Within DFT-PBEsol, AgCu3O2 (space group R-3m) (under 4 GPa) is found to have a calculated direct gap Eg,dir of 0.808 eV.

Within GW (G0W0 from PBE), Ge4SSe2Te (space group Pm) ((001) plane strained biaxially by +1%) is found to have a calculated direct gap Eg,dir of 0.993 eV.

zirconium(IV) selenide (ZrSe2) (space group P2_1/c) was studied in PBE0@PBE, where its calculated direct gap Eg,dir equals 2.131 eV. In the lab, ZrSe2 (P-3m1) shows a smallest direct gap of 1.61 eV.

CsCNS (space group Pnma) (+1.2% shear strain between [010] and [001]) was studied in PW91, where its calculated direct gap Eg,dir equals 4.244 eV.

Within DFT-PBE, alpha-quartz germanium(IV) oxide is found to have a calculated direct gap Eg,dir of 3.155 eV. Measurements on GeO2 (P3221) find a band gap of 6.6 eV (hexagonal, quartz type).

ordered AlP0.2As0.8 (space group R3m) (using the Ga5PAs4 cell parameters) was studied in hybrid DFT (HSE06), where its calculated direct gap Eg,dir equals 2.932 eV.

SnPtS4 (space group C2/m) (+3% strain applied along the [001] axis) was studied in PBE+D3(BJ), where its calculated direct gap Eg,dir equals 1.246 eV.

Within GW (G0W0 from PBE), ordered Mg0.5Cd0.5S (space group P3m1) (-3% strain applied along the [11-20] axis) is found to have a calculated direct gap Eg,dir of 3.073 eV.